We ran r2SCAN+rVV10 on 2H-MoTe2 [P63/mmc, No. 194] (uniaxially strained by -0.5% along [1-100]) and found that its volume is 25.6 A^3/atom. Experiment gives unstrained MoTe2 (P63/mmc) a volume of 24.96 Å³/atom (diffraction).
When BCsH4 [F-43m, No. 216] is calculated with SCAN+rVV10, the volume is 15.7 A^3/atom.
We ran PBEsol on CdHgS4Zn2 [I-4, No. 82] and found that its volume is 21.9 A^3/atom.
We ran PBEsol on zinc-blende BP ((111) plane strained biaxially by -2.4%) and found that its volume is 11.0 A^3/atom. Experiment gives unstrained BP (F-43m) a volume of 11.77 Å³/atom (diffraction).
We ran r²SCAN on Mg4S4TeZn [I-4, No. 82] and found that its volume is 23.8 A^3/atom.
We ran LDA on CN3Nb4 [Amm2, No. 38] and found that its volume is 10.6 A^3/atom.
We ran HSE12s on SrMgHgN2 [I4mm] and found that its volume is 17.3 A^3/atom.
We ran r2SCAN+D4 on KSe8 [I4/mmm, No. 139] and found that its volume is 34.0 A^3/atom.